formula	symmetry	system	method	V/N [A^3/atom]	measured
RbZnP	P63/mmc	-	r²SCAN+rVV10	25.6	-
LiPb2NdS4	Cmmm	-	r²SCAN+rVV10	24.6	-
ThPdSn	P6̄2m	-	r²SCAN	23.6	-
NiFeOF₃	Amm2	-	r²SCAN+U	11.1	-
PbCdI₄	C2/m	-	r²SCAN+rVV10	39.4	-
Ti₂TcPd	Fm3̄m	-	GGA-PBE	15.3	-
NiSi₂AsP₂	Imm2	-	r²SCAN	18.0	-
CaY₂Ge	R3̄m	NSP calculation	r²SCAN	35.1	-
Sn₂SeS	Pmc2₁	-	vdW-DF3-opt2	25.9	-
rutile-type osmium dioxide	-	-	r²SCAN	10.6	volume 10.75 Å³/atom (diffraction)
BrCl	Cmcm	no spin	r²SCAN+rVV10	28.1	-
rhombohedral cesium germanium trichloride	R3m	-	r²SCAN+rVV10	30.8	-